Simulation summary

* ordered CdTe0.8S0.2 (space group R3m): r²SCAN+rVV10 volume 32.6 Å³ per atom
* Tl4SnTe2Se (space group I4/mcm): r²SCAN+rVV10 volume 30.3 Å³ per atom
* PbZnO2 (space group Pbca): r²SCAN volume 15.3 Å³ per atom
* LaOF (space group F-43m): r²SCAN volume 15.8 Å³ per atom [measured: LaOF (R-3m): volume = 15.96 Å³/atom (diffraction)]
* CuNOF4 (space group P21/m): r²SCAN+rVV10 volume 11.8 Å³ per atom
* ordered Ga0.6Al0.4As (space group C2): HSEsol volume 22.4 Å³ per atom
* SnC2H6F2 (space group P21/c): r²SCAN+rVV10 volume 10.3 Å³ per atom
* HfTaSi (space group I4/mmm): r²SCAN volume 17.7 Å³ per atom
* Na3CrF6 (space group R-3): HSE06 volume 13.5 Å³ per atom [measured: Na3CrF6 (P21/c): volume = 12.39 Å³/atom (diffraction)]
* W4B4Se11S (space group P-3m1): r²SCAN+rVV10 volume 18.7 Å³ per atom
* GeS (germanium monosulfide) (space group Cmcm): rev-vdW-DF2 volume 20.2 Å³ per atom [measured: GeS (Pnma): volume = 20.48 Å³/atom (diffraction)]
* Be2Au2Y (space group P4/nmm): PBEsol volume 15.9 Å³ per atom
* Mg2NbO2F3 (space group Imm2): r²SCAN volume 10.9 Å³ per atom
* NbSI3 (space group C2): r²SCAN+rVV10 volume 35.5 Å³ per atom
* Cu3YO3 (space group Im-3): r²SCAN+U volume 13.2 Å³ per atom
* MoO2F2 (molybdenum difluoride dioxide) (space group R32): r²SCAN volume 17.0 Å³ per atom
* NH3OF4 (space group P1): r²SCAN+rVV10 volume 10.7 Å³ per atom
* La2Cu2O5 (space group Pbam): r²SCAN volume 12.4 Å³ per atom [measured: volume = 12.52 Å³/atom (296 K, diffraction)]
* Bi3In4 (space group Cmcm): r²SCAN+rVV10 volume 29.3 Å³ per atom
* HfCuTlSe3 (space group Cmcm): r²SCAN+rVV10 volume 23.2 Å³ per atom
* SnY2S5 (space group Imm2): r²SCAN volume 26.4 Å³ per atom
* V2O3F (space group Cmcm): r²SCAN+U volume 10.6 Å³ per atom
* Ir2Hf3Dy (space group Pmc21): r²SCAN volume 20.8 Å³ per atom
* AlYS3 (space group Ama2): r²SCAN+rVV10 volume 25.3 Å³ per atom
* ordered CdSe1.5S0.5 (space group Pc): r²SCAN+rVV10 volume 23.5 Å³ per atom
* MgBe2S3 (space group Imm2): HSE06 volume 16.8 Å³ per atom
* Na5Cu3Ti4O12 (space group C2/m): r²SCAN+U volume 11.4 Å³ per atom
* Sc2ZnO4 (space group Fd-3m): r²SCAN volume 11.9 Å³ per atom
* Sc2O3 (scandia) (space group R-3c): r²SCAN volume 11.7 Å³ per atom [measured: Sc2O3 (Ia-3): volume = 11.92 Å³/atom (diffraction)]
* Y2Mg17 (space group R-3m): r²SCAN volume 23.9 Å³ per atom
* SnRa (space group Cmcm): r²SCAN volume 43.0 Å³ per atom
* Sc3O4 (space group Cmmm): r²SCAN volume 12.1 Å³ per atom